trigonal LaAl₂Si₂ (P3̄m1, trigonal), biaxial ε∥ = +2%, (0001) plane | hybrid DFT (HSE06) | calculated band gap 0.00 eV
tetragonal TaSi (I4₁/amd, tetragonal), in the TaAl lattice | DFT (PBEsol) | density of states within about 0.2 eV of the Fermi level 0.765 states/eV per atom | mean Fermi velocity 4.310 10⁵ m/s | Drude plasma energy (mean over directions) 5.825 eV | Drude plasma energy (in the basal plane) 5.875 eV | Drude plasma energy (along c) 5.722 eV | resistivity times mean free path, ρλ (mean over directions) 8.225 10⁻¹⁶ Ω m²
rhombohedral CaZn₃SeTe₃ (R3m, rhombohedral), external pressure of 2 GPa | r2SCAN+D4 | calculated band gap 1.96 eV
PtSbTe (Pmn21) | DFT (r2SCAN) | lowest optical phonon at the zone centre (negative if imaginary) 63.37 cm⁻¹
tetragonal In₄Sb₃Se (I4̄2m, tetragonal) | hybrid DFT (HSE06) | volume 35.0 Å³ per atom
rhombohedral PdPtH₆ (R3̄, rhombohedral), biaxial ε∥ = +1.6%, (101̄0) plane | hybrid DFT (HSE06) | calculated band gap 0.00 eV
orthorhombic HfAu (Pmma, orthorhombic) | hybrid DFT (HSE06) (remark: doubtful: it includes the strain energy of another functional's geometry) | formation energy -0.40 eV per atom
Ga2AlB2P5 (R3m) | hybrid DFT (HSE06) | calculated smallest direct gap 1.616 eV | hole mass (harmonic mean over directions) 0.301 m_e
ScNi2In (Fm-3m) | hybrid DFT (HSE06) | lowest optical phonon at the zone centre (negative if imaginary) 112.3 cm⁻¹
hexagonal HfMo₂Se₂Te₄ (P6̄m2, hexagonal) | PBEsol+DMFT | calculated band gap 0.00 eV
MoAgNi2 (I-4m2) | r2SCAN+rVV10 | density of states within about 0.2 eV of the Fermi level 0.889 states/eV per atom | mean Fermi velocity 2.548 10⁵ m/s
tetragonal MnGaGe (P4/nmm, tetragonal), -2.4% uniaxial deformation along [100] | AM05 | volume 14.3 Å³ per atom
tetragonal BaSe₂S (P4̄2₁m, tetragonal), -3% uniaxial deformation along [100] | HISS | lowest optical phonon at the zone centre (negative if imaginary) 64.42 cm⁻¹
tetragonal Pd₃Au (I4/mmm, tetragonal), biaxial ε∥ = -0.75%, (100) plane | DFT (r2SCAN) | lowest optical phonon at the zone centre (negative if imaginary) 122.4 cm⁻¹
monoclinic HfTi₄S₁₀ (C2/m, monoclinic), biaxial ε∥ = +1.6%, (001) plane | GW (G₀W₀@r2SCAN) | calculated smallest direct gap 1.172 eV
HfNb3 (Fm-3m) | DFT (r2SCAN) | density 10.04 g/cm³ | mean distance to the nearest neighbour 2.906 Å | lattice constant a 6.712 Å | mean distance from the Hf site to its 8 nearest neighbours 2.906 Å
rhombohedral Cd₂SSe (R3m, rhombohedral) | DFT (r2SCAN) | volume 27.1 Å³ per atom
8H-silicon carbide, biaxial ε∥ = +1%, (0001) plane | GFN1-xTB (tight binding) | energy relative to the unstrained cell 3.404 meV/atom | mean in-plane stress, positive in tension 4.761 GPa
cubic Sr₂PtPd (Fm3̄m, cubic) | PET-OMAD-S (machine-learned potential) | longitudinal speed of sound in a polycrystal 3.179 km/s | transverse speed of sound in a polycrystal 1.635 km/s | elastic Debye temperature 189.3 K
WVSiGe3 (Amm2) | DFT (r2SCAN) | formation energy -0.06 eV per atom
tetragonal AuAlSnS₄ (I4̄, tetragonal) | hybrid DFT (HSE06) | density 4.689 g/cm³ | mean distance to the nearest neighbour 2.321 Å | lattice constant a 5.690 Å | lattice constant c 10.30 Å | mean distance from the Au site to its 4 nearest neighbours 2.520 Å
hexagonal Sn₂PbSi (P6̄m2, hexagonal), -3% uniaxial deformation along [0001] | DFT (PBEsol) | volume 31.5 Å³ per atom
rhombohedral tetraarsenic triselenide (R3̄m, rhombohedral) | vdW-DF3-opt1 | calculated band gap 0.00 eV
tetragonal LaZn₂Al₂ (P4/mmm, tetragonal) | optPBE-vdW | calculated band gap 0.00 eV
orthorhombic magnesium hafnate (Cmcm, orthorhombic) | DD-r2SCANH | calculated band gap 6.22 eV
tetragonal Ti₃Cu₄ (I4/mmm, tetragonal), biaxial ε∥ = -2%, (001) plane | hybrid DFT (HSE06) | magnetic moment 0.09 μB per atom
RbKBr2F2 (Cmcm), +3% biaxial strain in the (100) plane | DFT (r2SCAN) | calculated band gap 2.28 eV
monoclinic Y₄GaN₅ (C2/m, monoclinic) | PET-OMat-S (machine-learned potential) | volume 13.9 Å³ per atom
cubic MnCo₂Sn (Fm3̄m, cubic) | PET-OMat-S (machine-learned potential) | volume 13.4 Å³ per atom; vs experiment: volume = 13.57 Å³/atom (diffraction)
rhombohedral gallium oxide (R3m, rhombohedral) | r2SCAN+D3(BJ)-ATM | formation energy -2.03 eV per atom; vs experiment: Ga2O3 (β, monoclinic, C2/m): formation enthalpy = -1089.1 kJ/mol
tetragonal IrAgSn₄ (P4/mmm, tetragonal) | optB88-vdW | volume 24.2 Å³ per atom
cubic Ba₂ZnSeO₆ (Fm3̄m, cubic) | PET-MAD-S 1.6+D3(BJ) (machine-learned potential) | lowest optical phonon at the zone centre (negative if imaginary) 134.0 cm⁻¹